DFT results

Measurements on K2SiF6 (Fm-3m) find a highest zone-centre phonon of 740 cm⁻¹ (powder, infrared absorption in Nujol mull). We ran DFT (PBEsol) on hieratite (K<sub>2</sub>SiF<sub>6</sub>) (remark: without LO-TO splitting) and found that its top optical phonon is 724 cm⁻¹. When omega-Ti (pressurized to 12 GPa) is calculated with DFT (PBEsol) (remark: without LO-TO splitting), the top optical phonon is 243 cm⁻¹.